First-principles data

crystal	space group	system	functional	remark	result	observed
HfNbN2	C2	-	rev-vdW-DF2	-	calculated band gap Eg 0.0 eV	-
SrMgHfZrO6	Pmm2	2 GPa	GGA-PBEsol	-	d_max from Mg to its first coordination shell 2.076 Å; relative volume change -1.419 %	-
ordered Sc0.75In0.25N	P21/m	-0.75% uniaxial deformation along [100]	r²SCAN	-	electron effective mass 0.47 m_0	-
ordered Hf0.5Zr0.5GeO4	Cmm2	-	MACE-MPA-0+D3(BJ) (machine-learned potential)	-	atomic volume 11 Å^3/atom	-
ScLaBiFeO6	R3	+2.4% biaxial strain in the (0001) plane	HSE	-	highest spin magnetic moment among all atomic sites 4.184 μ_B	-
TaWMo2Si8	Pmmm	-	PET-OMat-S (machine-learned potential)	-	atomic volume 14 Å^3/atom	-
ordered Mg0.2Zn0.8O	R-3m	-1% isotropic strain within the (0001) plane	MACE-MPA-0 (machine-learned potential)	-	atomic volume 10 Å^3/atom	-
LaCuOSe	P4/nmm	+3% biaxial strain in the (001) plane	GGA-PBEsol	-	atomic volume 18 Å^3/atom	unstrained LaCuOSe (P4/nmm): volume 18.19 Å³/atom (diffraction)
CaHfAg2Sn4	P4/mmm	-	rSCAN	doubtful: it includes the strain energy of another functional's geometry	formation energy from the elements -0.2 eV atom⁻¹	-
Zr3NbC4	R-3m	+1% isotropic strain within the (0001) plane	WC	-	density of electronic states g(E) within roughly 0.2 eV on either side of the Fermi level 0.278 states/eV per atom	-
ScAsSe2Te	-	two-dimensional crystal	HSE	doubtful	conduction band minimum below the vacuum level 4.2 eV	-
ZnP2O6	Cc	-	GGA-PBEsol	-	a-axis lattice constant 7.680 Å; unit-cell parameter b 7.664 Å; cell parameter along the c axis 16.45 Å; ρ 3.066 g/cm3; nearest-neighbor distance averaged over all atoms 1.563 Å; conventional-cell β 92.04 degrees	a = 7.635, b = 7.608, c = 16.335 Å (single crystal, 293 K, single-crystal X-ray diffraction, on the paper's own axes); ZnP2O6 (amorphous): density 2.88 g/cm³ (melt-quenched glass)
NaY2ScS4	C2/m	uniaxial ε_[010] = +3%, ε⊥ = 0	GGA-PBE	doubtful: the average over energy may be far from the value at the Fermi level itself, and can even change the other way	density of electronic states g(E) within roughly 0.2 eV on either side of the Fermi level 0.370 states/eV per atom	-
RuIrSi4	R-3m	-	PET-OMat-S (machine-learned potential)	doubtful: it relaxed to a cell whose proportions differ from the given one's by over 8%	lowest optical phonon frequency at Γ (imaginary shown as negative) 73.32 cm^-1	-
Cd3MnO4	Pm-3m	-	GGA-PBEsol	-	net spin moment 0.0 μ_B/atom	-
ordered Ga0.25Al0.75As0.25Sb0.75	Cm	+1% isotropic strain within the (100) plane	GGA-PBEsol	-	calculated minimum direct band gap 0.307 eV	-